Computed values

Formula & Symmetry & Case & Method & V/N [Å³ per atom] & lab value \\
\hline
TaWGe2Si2 & Amm2 & - & DFT-r2SCAN & 14.7 & - \\
monoclinic InScN$_{2}$ & #12 & -0.8% [001] uniaxial strain & DFT-PBE & 12.3 & - \\
trigonal NiCo$_{2}$Fe$_{3}$ & #164 & (0001) biaxial strain, ε = +1.5% & DFT-PBEsol & 11.2 & - \\
monoclinic TiGe$_{2}$O$_{6}$ & #5 & (010) biaxial strain, ε = -3% & DFT-r2SCAN & 14.5 & - \\
trigonal MgPbSSe & #156 & pressure: 2 GPa & PET-OMAD-S (machine-learned potential) & 28.5 & - \\
cubic manganese chromite (MnCr$_{2}$O$_{4}$) & #216 & (001) biaxial strain, ε = +2% & DFT-PBEsol & 10.6 & unstrained MnCr2O4 (Fd-3m): volume = 10.72 Å³/atom (diffraction) \\
monoclinic TaSbO$_{5}$ & #6 & +3.6% [010] uniaxial strain & MACE-MPA-0 (machine-learned potential) & 14.7 & - \\
AuPdZn2 & Fm-3m & - & DFT-PBE & 15.3 & - \\
monoclinic Al$_{4}$Ni$_{3}$ & #12 & -1% [001] uniaxial strain & DFT (LDA) & 13.5 & - \\
trigonal Ge$_{2}$Sn & #156 & (0001) biaxial strain, ε = -0.75% & PET-MAD-S 1.6 (machine-learned potential) & 26.8 & - \\
orthorhombic hafnium titanate (HfTiO$_{4}$) & #31 & (010) biaxial strain, ε = -2.4% & MACE-MPA-0 (machine-learned potential) & 18.8 & - \\
nickelskutterudite (NiAs3) & Im-3 & - & revPBE & 18.9 & - \\
hexagonal In$_{2}$Ag$_{3}$Au & #187 & - & DFT-PBEsol & 18.5 & - \\
orthorhombic hafnium disulfide (HfS$_{2}$) & #29 & - & DFT-r2SCAN & 19.8 & - \\
tetragonal HfPbO$_{2}$S & #123 & pressure: 7.5 GPa & DFT-PBEsol & 16.3 & - \\
Co5Cu & P-6m2 & -3% biaxial strain in the (0001) plane & MEAM (force field) & 10.8 & - \\